crystal; space group; system; theory; remark; result; expt.
LaCrO3; R-3c; -; PBEsol; -; calculated band gap 1.33 eV; LaCrO3 (orthorhombic, Pnma): optical gap 3.4 eV (optical measurement)
Mg2Ta2O7; C2/m; -; PBEsol; -; "mean electronic relative permittivity 3.551; long-wavelength refractive index (mean over directions) 1.885"; -
La3CuZrS7; P63; -2.4% biaxial strain in the (10-10) plane; HSE06; -; electron effective mass 0.74 m_e; -
manganese mononitride; I4/mmm, No. 139; -; PBEsol; -; "density of states within about 0.4 eV of the Fermi level 0.540 states/eV per atom; shear modulus (Hill average) 128.2 GPa; Young's modulus (Hill average) 323.8 GPa; largest spin moment on one atom 2.922 μB; Poisson's ratio (Hill average) 0.263; longitudinal speed of sound in a polycrystal 7.706 km/s"; MnN (θ, tetragonally distorted rocksalt, I4/mmm): ordered moment 3.3 μB (for Mn, 298 K, neutron powder diffraction)
Eu1 Ga6 Ni1; P4/mmm, No. 123; -; r2SCAN; -; elastic Debye temperature 303.8 K; -
S4 Si1 Zr1; I41/a, No. 88; -; SevenNet-l3i5 (machine-learned potential); -; "shear modulus (Hill average) 30.82 GPa; Young's modulus (Hill average) 82.62 GPa; elastic constant C11 162.5 GPa; elastic constant C12 63.76 GPa; elastic constant C13 59.21 GPa; elastic constant C33 105.5 GPa"; -
Be2 S5 Zn3; R3m, No. 160; at 5 gigapascals; r2SCAN; -; calculated band gap 3.06 eV; -
C2H6Cl2SO; P21; at 4 GPa; r²SCAN+D3(BJ); -; lowest optical phonon at the zone centre (negative if imaginary) 56.83 cm⁻¹; -
Al5 As4 B2 Bi3; R3m, No. 160; at 2 gigapascals; r2SCAN; -; "lattice constant a 4.004 Å; lattice constant c 69.94 Å; density 5.557 g/cm³; mean distance to the nearest neighbour 2.409 Å; shortest distance from B to its first shell of neighbours 2.349 Å; longest distance from B to its first shell of neighbours 2.435 Å"; -
Al4 N1 P2 Sb1; Amm2, No. 38; -; PET-OMat-S (machine-learned potential); without LO-TO splitting; highest zone-center phonon 523 cm-1; -
Al3 As7 Ga4; R3, No. 146; at 2 gigapascals; SOGGA; -; electron effective mass 0.33 m_e; -
C22H18N2O2S4; P21/c; at 2 GPa; HSE06+D3(BJ); doubtful: the cell isn't fully relaxed; volume 9.6 Å³/atom; C22H18N2O2S4 (P21/c) at ambient pressure: volume 11.51 Å³/atom (298 K, diffraction)
C4 F2 In1 Se2; P-1, No. 2; -; rev-vdW-DF2; -; density of states within about 0.4 eV of the Fermi level 0.107 states/eV per atom; -
Fe2 Ni5 Pd2; C2/m, No. 12; -; PBEsol; -; magnetic moment 1.06 μB/atom; -
Ca1 O4 Zn3; P1, No. 1; -; PBEsol; -; "lattice constant a 3.373 Å; lattice constant b 5.767 Å; lattice constant c 6.294 Å; density 4.776 g/cm³; mean distance to the nearest neighbour 1.995 Å"; -
Sc2Ni4SiGeC2; Amm2; -; PBEsol; -; volume 12.3 Å³/atom; -
V5Ru; P4/mmm; -; SevenNet-0 (machine-learned potential); -; bulk modulus 201 GPa; -
Re2 S3 Ta2 Te5; P3m1, No. 156; -; r²SCAN+rVV10; -; "density of states within about 0.4 eV of the Fermi level 0.525 states/eV per atom; spin polarisation near the Fermi level 11.75 %"; -
S1 Se2 Te1 Zn4; P-4m2, No. 115; -; PBEsol; -; volume 22.9 Å³/atom; -
Mn5Zn; Cmmm; -; r2SCAN; doubtful: it includes the strain energy of another functional's geometry; formation energy 0.30 eV/atom; -
Al2 B2 Cr1 Nb3; P3m1, No. 156; -; r2SCAN; -; "lattice constant a 3.125 Å; lattice constant c 13.56 Å; density 5.884 g/cm³; mean distance to the nearest neighbour 2.316 Å"; -
orthorhombic perovskite magnesium metagermanate; -; -; MACE-MPA-0 (machine-learned potential); -; lowest optical phonon at the zone centre (negative if imaginary) -57.48 cm⁻¹; -
Ba1 O9 Pb2 Sc4; R-3m, No. 166; -; AM05; doubtful: it includes the strain energy of another functional's geometry; formation energy -2.77 eV/atom; -
Ag3 C6 Cs1 K2; C2/m, No. 12; -; HSE06; -; "density 3.091 g/cm³; mean distance to the nearest neighbour 1.914 Å; lattice constant a 12.32 Å; lattice constant b 6.452 Å; lattice constant c 8.308 Å; β of the conventional cell 99.21 °"; -